Simulation summary

PET-OMAD-S (machine-learned potential) predicts that Ta₂NbSi₆ (C222) has a volume of 14.3 Å³ per atom.

PBE0@PBE predicts that MgZn₂O₃ (C2/m) has a theoretical band gap of 4.34 eV. In experiments on MgZn2O3 (alloy, P63mc), the band gap is 3.99 eV (film, optical transmission).

RPBE+D4 predicts that Mg₂ZnO₃ (P3̄m1) (ε_[0001] = -3.6%, uniaxial) has a volume of 9.4 Å³ per atom.

DFT (PBEsol) gives YCuTe₂ (P3m1) (under biaxial strain of +2.4% in the (101̄0) plane, other dimensions fixed) a mean distance to the nearest neighbour of 2.713 Å, a shortest distance from Cu to its first shell of neighbours of 2.593 Å and a longest distance from Cu to its first shell of neighbours of 2.639 Å.

PW91 gives Ga2SbPAs2 (I-4m2) (on the lattice of Ga2AlPAs2) a density of states within about 0.2 eV of the Fermi level of 0.441 states/eV per atom.

SCAN predicts that spinel Hf₃N₄ has a volume of 12.9 Å³ per atom. Experiment gives Hf3N4 (I-43d) a volume of 10.75 Å³/atom (diffraction).

RPBE+U predicts that Pb₃TiO₅ (I4/mcm) has a theoretical smallest direct gap of 1.813 eV.

HSE06@PBE gives In₂GaAlP₄ (P4̄m2) (ε_biax = +0.5% in the (001) plane) a theoretical band gap of 2.03 eV. In experiments on unstrained Al0.25Ga0.25In0.5P (alloy, F-43m), the band gap is 2.25 eV (disordered alloy, at direct-indirect crossover composition).

DFT (PBEsol) gives CuInSSe (Pmm2) (-0.75% uniaxial strain along [100]) a volume of 22.4 Å³ per atom.

B3LYP gives KLaTi₂O₆ (Amm2) a theoretical band gap of 3.86 eV.

DFT (PBE) gives Ge₂Si₃C₃Sn₂ (R3m) a volume of 16.9 Å³ per atom.

DFT (PBE) predicts that Ge3Si5 (P3m1) (+1.8% shear strain between [1-100] and [11-20]) has an energy relative to the unstrained cell of 1.311 meV/atom and a shear stress of 1.081 GPa.